Crystal & Symmetry & System & observed & Method & Remark & Result \\
\hline
Ti$_3$TaCo$_4$Si$_4$ & Pmm2 & - & - & DFT (PBEsol) & - & atomic volume 12.7 Å^3/atom \\
MnPd9Au2 & P4/mmm & Ag substituting for Au, 1 in 4 & - & DFT (PBEsol) & - & substitution energy E$_{sub}$ 0.14 eV \\
TaW$_2$MoSe$_8$ & Cm & - & - & OFR2 & doubtful: it includes the strain energy of another functional's geometry & formation energy per atom -0.70 eV/atom \\
KAuSe & Cmcm & - & volume 29.27 Å³/atom (diffraction) & DFT (r2SCAN) & - & atomic volume 30.0 Å^3/atom \\
Ca2RuSi2 & C2/m & - & - & optPBE-vdW & - & near-Fermi-level density of states (DOS, window half-width ≈ 0.2 eV) 0.522 states/eV per atom \\
CaZnGa3 & I4mm & (100) surface, 8.3 Å film & - & PET-MAD-S 1.6 (machine-learned potential) & - & surface energy σ 0.91 J/m^2 \\
TaNbSnO$_6$ & Cm & - & - & DFT (PBEsol) & doubtful: the cell and its end members may not have kept one structure & energy relative to the composition-weighted average of Ta$_2$SnO$_6$ and Nb$_2$SnO$_6$ in their C2/m forms -3.726 meV atom⁻¹ \\
CuO$_2$Br & R$\bar{3}$m & (11$\bar{2}$0) slab, t$_{film}$ = 6.3 Å & - & DFT (LDA) & - & total magnetic moment per atom 0.00 Bohr magnetons per atom \\